compound & symmetry & case & theory & remark & result & lab value \\
\hline
antifluorite Li2S & Fm-3m & +3% biaxial strain in the (110) plane & GGA-PBEsol & - & density 1.615 g/cm³; strain normal to the (110) plane -1.272 % & unstrained Li2S (Fm-3m): density = 1.66 g/cm³ (given as specific gravity) \\
BeAu & Pm$\bar{3}$m, #221 & - & GGA-PBEsol & - & density 13.63 g/cm³; mean distance to the nearest neighbour 2.536 Å; lattice constant a 2.928 Å; mean distance from the Au site to its 8 nearest neighbours 2.536 Å & - \\
B2 ScAg & Pm-3m & - & GGA-PBEsol & - & density 6.552 g/cm³; mean distance to the nearest neighbour 2.930 Å; lattice constant a 3.383 Å; mean distance from the Ag site to its 8 nearest neighbours 2.930 Å & a = 3.412 Å (experimental lattice constant quoted from earlier work) \\
Ba$_2$ZnMoO$_6$ & Fm$\bar{3}$m, #225 & - & GGA-PBEsol & - & density 6.736 g/cm³; mean distance to the nearest neighbour 2.127 Å; lattice constant a 8.065 Å; mean distance from the Mo site to its 6 nearest neighbours 1.922 Å & a = 8.103 Å \\
Sc$_2$GaC$_2$ & I4/mmm, #139 & - & r2SCAN meta-GGA & - & density 4.438 g/cm³; mean distance to the nearest neighbour 2.039 Å; lattice constant a 3.345 Å; lattice constant c 12.28 Å; mean distance from the Ga site to its 2 nearest neighbours 1.911 Å & - \\
NiAs-type RhTe & - & - & GGA-PBEsol & - & density 9.828 g/cm³; mean distance to the nearest neighbour 2.704 Å; lattice constant a 4.006 Å; lattice constant c 5.606 Å; mean distance from the Rh site to its 8 nearest neighbours 2.729 Å & a = 3.99, c = 5.66 Å (NiAs type, X-ray diffraction) \\
ScAuGe & F$\bar{4}$3m, #216 & - & GGA-PBEsol & - & density 8.786 g/cm³; mean distance to the nearest neighbour 2.683 Å; lattice constant a 6.195 Å; mean distance from the Ge site to its 4 nearest neighbours 2.683 Å & - \\
YScAl$_2$N$_4$ & P4mm, #99 & - & r2SCAN meta-GGA & - & density 4.576 g/cm³; mean distance to the nearest neighbour 1.987 Å; lattice constant a 3.214 Å; lattice constant c 8.568 Å; mean distance from the Al site to its 6 nearest neighbours 2.167 Å & - \\
InP & - & - & GGA-PBEsol & - & density 4.778 g/cm³; mean distance to the nearest neighbour 2.544 Å; lattice constant a 5.874 Å; mean distance from the In site to its 4 nearest neighbours 2.544 Å & density = 4787 kg/m³ (cubic -43m), a = 5.869 Å (cubic) \\
HfScB$_4$ & Pmmm, #47 & - & GGA-PBEsol & - & density 7.555 g/cm³; mean distance to the nearest neighbour 2.036 Å; mean distance from Hf to its 12 nearest neighbours 2.500 Å; mean distance from Sc to its 12 nearest neighbours 2.502 Å & - \\
Lu$_2$InN$_3$ & P$\bar{3}$m1, #164 & - & GGA-PBEsol & - & density 10.84 g/cm³; mean distance to the nearest neighbour 2.338 Å; lattice constant a 3.345 Å; lattice constant c 8.012 Å; mean distance from the Lu site to its 6 nearest neighbours 2.347 Å & - \\
Ni$_3$Si & Pm$\bar{3}$m, #221 & -0.8% uniaxial strain parallel to [110] & GGA-PBEsol & - & density 8.207 g/cm³; mean distance to the nearest neighbour 2.428 Å; shortest distance from Si to its first shell of neighbours 2.428 Å; longest distance from Si to its first shell of neighbours 2.449 Å; mean transverse strain 0.220 % & unstrained Ni3Si (cubic, Pm-3m): density = 7.87 g/cm³ (calculated from X-ray lattice constants) \\
TiRu$_3$Nb$_2$ & P$\bar{3}$m1, #164 & - & GGA-PBEsol & - & density 9.877 g/cm³; mean distance to the nearest neighbour 2.666 Å; lattice constant a 4.394 Å; lattice constant c 5.398 Å; mean distance from the Nb site to its 8 nearest neighbours 2.698 Å & - \\
rock-salt YSe & - & - & GGA-PBEsol & - & density 6.054 g/cm³; mean distance to the nearest neighbour 2.845 Å; lattice constant a 5.690 Å; mean distance from the Se site to its 6 nearest neighbours 2.845 Å & a = 5.711 Å (NaCl type, 298 K) \\
ordered ZnTe$_{0.75}$Se$_{0.25}$ & P$\bar{4}$3m, #215 & - & GGA-PBEsol & - & density 5.661 g/cm³; mean distance to the nearest neighbour 2.535 Å; lattice constant a 5.964 Å; mean distance from Se to its 4 nearest neighbours 2.487 Å; mean distance from Te to its 4 nearest neighbours 2.616 Å & - \\
BaSi2 & R-3m & - & GGA-PBEsol & - & density 4.045 g/cm³; mean distance to the nearest neighbour 2.759 Å; lattice constant a 3.944 Å; lattice constant c 17.68 Å; mean distance from the Ba site to its 8 nearest neighbours 3.385 Å & BaSi2 (orthorhombic BaSi2 type, Pnma): density = 3.54 g/cm³ \\
In$_4$P$_3$Bi & I$\bar{4}$2m, #121 & - & GGA-PBEsol & - & density 5.630 g/cm³; mean distance to the nearest neighbour 2.593 Å; lattice constant a 6.086 Å; lattice constant c 12.12 Å; mean distance from the Bi site to its 4 nearest neighbours 2.830 Å & - \\
ordered In$_{0.25}$Ga$_{0.75}$Sb & P$\bar{4}$m2, #115 & - & GGA-PBEsol & - & density 5.600 g/cm³; mean distance to the nearest neighbour 2.676 Å; lattice constant a 4.397 Å; lattice constant c 12.44 Å; mean distance from the Sb site to its 4 nearest neighbours 2.694 Å & - \\
TaP$_2$ & P6/mmm, #191 & - & r2SCAN meta-GGA & - & density 9.215 g/cm³; mean distance to the nearest neighbour 2.535 Å; lattice constant a 4.152 Å; lattice constant c 2.931 Å; mean distance from the P site to its 3 nearest neighbours 2.397 Å & TaP2 (NbAs2 type, C2/m): density = 8.41 g/cm³ \\
Sr$_3$MgO$_4$ & Pm$\bar{3}$m, #221 & - & GGA-PBEsol & - & density 4.702 g/cm³; mean distance to the nearest neighbour 2.493 Å; lattice constant a 4.987 Å; mean distance from Sr to its 6 nearest neighbours 2.493 Å; mean distance from Mg to its 6 nearest neighbours 2.493 Å & - \\
ZnTe & F-43m & -3.6% biaxial strain in the (001) plane & GGA-PBEsol & - & density 5.941 g/cm³; mean distance to the nearest neighbour 2.600 Å; shortest distance from Te to its first shell of neighbours 2.600 Å; longest distance from Te to its first shell of neighbours 2.600 Å; strain normal to the (001) plane 4.084 % & unstrained ZnTe (zincblende, F-43m): density = 5.636 g/cm³ \\
Nb$_3$Mo & Fm$\bar{3}$m, #225 & - & GGA-PBEsol & - & density 9.258 g/cm³; mean distance to the nearest neighbour 2.795 Å; lattice constant a 6.454 Å; mean distance from Mo to its 8 nearest neighbours 2.795 Å; mean distance from Nb to its 8 nearest neighbours 2.795 Å & - \\
rock-salt SrSe & Fm$\bar{3}$m, #225 & -0.8% uniaxial strain parallel to [110] & GGA-PBEsol & - & density 4.671 g/cm³; mean distance to the nearest neighbour 3.091 Å; shortest distance from Sr to its first shell of neighbours 3.091 Å; longest distance from Sr to its first shell of neighbours 3.099 Å; mean transverse strain 0.217 % & unstrained SrSe (Fm-3m): density = 4.54 g/cm³ \\
ordered ZnSe$_{0.5}$S$_{0.5}$ & P$\bar{4}$m2, #115 & - & GGA-PBEsol & - & density 4.830 g/cm³; mean distance to the nearest neighbour 2.360 Å; mean distance from Se to its 4 nearest neighbours 2.424 Å; mean distance from S to its 4 nearest neighbours 2.339 Å & - \\
ordered Ga$_{0.75}$Al$_{0.25}$Sb & P$\bar{4}$3m, #215 & - & GGA-PBEsol & doubtful & density 5.221 g/cm³ & - \\
cubic SrCl$_2$ & - & (001) biaxial strain, ε = +1% & GGA-PBEsol & - & density 3.157 g/cm³; mean distance to the nearest neighbour 3.003 Å; shortest distance from Cl to its first shell of neighbours 3.003 Å; longest distance from Cl to its first shell of neighbours 3.003 Å; strain normal to the (001) plane -0.562 % & unstrained SrCl2 (cubic, Fm-3m): density = 3.052 g/cm³ (298 K) \\
Pt2TeS & Fmmm & - & GGA-PBEsol & doubtful & density 10.41 g/cm³; lattice constant a 7.243 Å; lattice constant c 13.12 Å; mean distance from S to its 4 nearest neighbours 2.393 Å; mean distance from Te to its 4 nearest neighbours 2.528 Å & - \\
NbTi3N4 & P4/mmm & - & GGA-PBEsol & - & density 6.302 g/cm³; mean distance to the nearest neighbour 2.095 Å; lattice constant a 3.013 Å; lattice constant c 8.490 Å; mean distance from the Nb site to its 6 nearest neighbours 2.144 Å & - \\
L12 AlCu$_3$ & - & - & GGA-PBEsol & - & density 7.514 g/cm³; mean distance to the nearest neighbour 2.571 Å; lattice constant a 3.636 Å; mean distance from Cu to its 12 nearest neighbours 2.571 Å; mean distance from Al to its 12 nearest neighbours 2.571 Å & - \\
LiI & Fm$\bar{3}$m, #225 & - & GGA-PBEsol & - & density 4.324 g/cm³; mean distance to the nearest neighbour 2.951 Å; lattice constant a 5.902 Å; mean distance from the I site to its 6 nearest neighbours 2.951 Å & density = 4.08 g/cm³ (theoretical density), a = 6.025 Å (cubic rock salt, powder XRD) \\
body-centered cubic Sn & - & - & r2SCAN meta-GGA & - & density 7.338 g/cm³; mean distance to the nearest neighbour 3.268 Å; lattice constant a 3.773 Å; shortest distance from Sn to another atom 3.268 Å & Sn (A5, I41/amd): density = 7.3 g/cm³ (298 K) \\
TiAl & P4/mmm, #123 & (3+3) SL & GGA-PBEsol & - & density 3.799 g/cm³; mean distance to the nearest neighbour 2.803 Å; lattice constant a 2.803 Å; lattice constant c 12.49 Å; mean distance from Al to its 12 nearest neighbours 2.858 Å; mean distance from Ti to its 12 nearest neighbours 2.843 Å & TiAl (γ, tetragonal, P4/mmm): density = 3.84 g/cm³ \\